Within r²SCAN, wurtzite-derived ZnSiN2 (+0.5% biaxial strain parallel to (001)) (remark: without LO-TO splitting) is found to have a highest phonon wavenumber at q = 0 (without LO–TO splitting) of 942 cm^-1.
the calcium ruthenium nitride Ca4RuN4 in No. 2 was studied in GGA-PBEsol (remark: without LO-TO splitting), where its highest phonon wavenumber at q = 0 (without LO–TO splitting) equals 723 cm^-1.
Within PET-MAD-S 1.6 (machine-learned potential), PdPb2 intermetallic in No. 140 (remark: without LO-TO splitting) is found to have a highest phonon wavenumber at q = 0 (without LO–TO splitting) of 134 cm^-1.
Within rev-vdW-DF2, CaLi2S2 in P-3m1 (remark: without LO-TO splitting) is found to have a highest phonon wavenumber at q = 0 (without LO–TO splitting) of 388 cm^-1.
Within MACE-MPA-0 (machine-learned potential), Mg2Hg3STe4 in No. 160 (remark: without LO-TO splitting) is found to have a highest phonon wavenumber at q = 0 (without LO–TO splitting) of 250 cm^-1.
NbPtS3Se in No. 156 was studied in r²SCAN+D3(BJ) (remark: without LO-TO splitting), where its highest phonon wavenumber at q = 0 (without LO–TO splitting) equals 382 cm^-1.
GaSeF in No. 160 (pressure: 6 GPa) was studied in DFT-LDA (remark: without LO-TO splitting), where its highest phonon wavenumber at q = 0 (without LO–TO splitting) equals 606 cm^-1.
Within GGA-PBEsol, the iron rhodium cobalt silicide FeRhCoSi in No. 216 (uniaxial strain ε = -1% along [001]) (remark: without LO-TO splitting) is found to have a highest phonon wavenumber at q = 0 (without LO–TO splitting) of 292 cm^-1.
In the lab, unstrained AgInO2 (3-layer polytype, R-3m) shows a highest zone-centre phonon of 614 cm⁻¹ (powder, Raman). Within DFT-LDA, delafossite AgInO2 in R-3m (-2.4% uniaxial strain along [1-100]) (remark: without LO-TO splitting) is found to have a highest phonon wavenumber at q = 0 (without LO–TO splitting) of 630 cm^-1.
Ti5Ir4Al intermetallic in No. 123 was studied in GGA-PBEsol (remark: without LO-TO splitting), where its highest phonon wavenumber at q = 0 (without LO–TO splitting) equals 339 cm^-1.
δ-AuSn in No. 194 was studied in r²SCAN (remark: without LO-TO splitting), where its highest phonon wavenumber at q = 0 (without LO–TO splitting) equals 156 cm^-1.
the chromium molybdenum iron silicide CrMo2Fe6Si3 in No. 71 was studied in GGA-PBEsol (remark: without LO-TO splitting), where its highest phonon wavenumber at q = 0 (without LO–TO splitting) equals 382 cm^-1.
Within r²SCAN, the lead zinc tin telluride Pb3ZnSn2Te6 in No. 38 (remark: without LO-TO splitting) is found to have a highest phonon wavenumber at q = 0 (without LO–TO splitting) of 161 cm^-1.
Within PET-OMat-S (machine-learned potential), ordered Sr0.5Ca0.5O in No. 123 (remark: without LO-TO splitting) is found to have a highest phonon wavenumber at q = 0 (without LO–TO splitting) of 368 cm^-1.
Within GGA-PBEsol, NiCuIn4 in P4/mmm (remark: without LO-TO splitting) is found to have a highest phonon wavenumber at q = 0 (without LO–TO splitting) of 196 cm^-1.
Within r²SCAN, the barium tantalum oxide BaTa2O6 in No. 162 (+3% biaxial strain in (11-20), no Poisson relaxation) (remark: without LO-TO splitting) is found to have a highest phonon wavenumber at q = 0 (without LO–TO splitting) of 750 cm^-1.
HfTi2N2 in Immm (at 10 GPa) was studied in r²SCAN (remark: without LO-TO splitting), where its highest phonon wavenumber at q = 0 (without LO–TO splitting) equals 649 cm^-1.
Within GGA-PBEsol, the tin cadmium zinc oxide SnCdZnO3 in No. 164 (remark: without LO-TO splitting) is found to have a highest phonon wavenumber at q = 0 (without LO–TO splitting) of 438 cm^-1.
Within r²SCAN, ordered Ga0.2Al0.8P in No. 119 (remark: without LO-TO splitting) is found to have a highest phonon wavenumber at q = 0 (without LO–TO splitting) of 487 cm^-1.
Within PET-OMAD-S (machine-learned potential), ScZrRhCu intermetallic in No. 216 (+2.25% biaxial strain in (001), no Poisson relaxation) (remark: without LO-TO splitting) is found to have a highest phonon wavenumber at q = 0 (without LO–TO splitting) of 226 cm^-1.
Experiment gives PbS (Fm-3m) a highest zone-centre phonon of 65.04 cm⁻¹ (300 K, zone-centre TO phonon). galena (PbS) was studied in DFT-LDA (remark: without LO-TO splitting), where its highest phonon wavenumber at q = 0 (without LO–TO splitting) equals 80 cm^-1.
Within HSE, the rhenium silicide ReSi in No. 198 (remark: without LO-TO splitting) is found to have a highest phonon wavenumber at q = 0 (without LO–TO splitting) of 452 cm^-1.
the gold fluoride AuF3 in No. 182 was studied in MACE-MPA-0 (machine-learned potential) (remark: without LO-TO splitting), where its highest phonon wavenumber at q = 0 (without LO–TO splitting) equals 427 cm^-1.
In5GaP4Sb2 in No. 21 (uniaxial strain ε = -0.5% along [010]) was studied in r²SCAN (remark: without LO-TO splitting), where its highest phonon wavenumber at q = 0 (without LO–TO splitting) equals 328 cm^-1.
In2Al2NP3 in No. 25 (uniaxial strain ε = -1.5% along [010]) was studied in HSE (remark: without LO-TO splitting), where its highest phonon wavenumber at q = 0 (without LO–TO splitting) equals 656 cm^-1.
BiSc3S2Te4 in R3m was studied in rVV10 (remark: without LO-TO splitting), where its highest phonon wavenumber at q = 0 (without LO–TO splitting) equals 258 cm^-1.
HfTi2Re in Immm was studied in r²SCAN (remark: without LO-TO splitting), where its highest phonon wavenumber at q = 0 (without LO–TO splitting) equals 267 cm^-1.
ordered In0.2Al0.8N in No. 82 was studied in GGA-PBEsol (remark: without LO-TO splitting), where its highest phonon wavenumber at q = 0 (without LO–TO splitting) equals 702 cm^-1.
Sb4Se3 in R-3m (+2% uniaxial strain along [1-100], other dimensions held) was studied in optPBE-vdW (remark: without LO-TO splitting), where its highest phonon wavenumber at q = 0 (without LO–TO splitting) equals 183 cm^-1.
FeSi2 in Fm-3m was studied in r²SCAN (remark: without LO-TO splitting), where its highest phonon wavenumber at q = 0 (without LO–TO splitting) equals 326 cm^-1.
In2GaPSb2 in No. 115 was studied in GGA-PBEsol (remark: without LO-TO splitting), where its highest phonon wavenumber at q = 0 (without LO–TO splitting) equals 294 cm^-1.
BaCdAg2Zn intermetallic in No. 22 was studied in HISS (remark: without LO-TO splitting), where its highest phonon wavenumber at q = 0 (without LO–TO splitting) equals 131 cm^-1.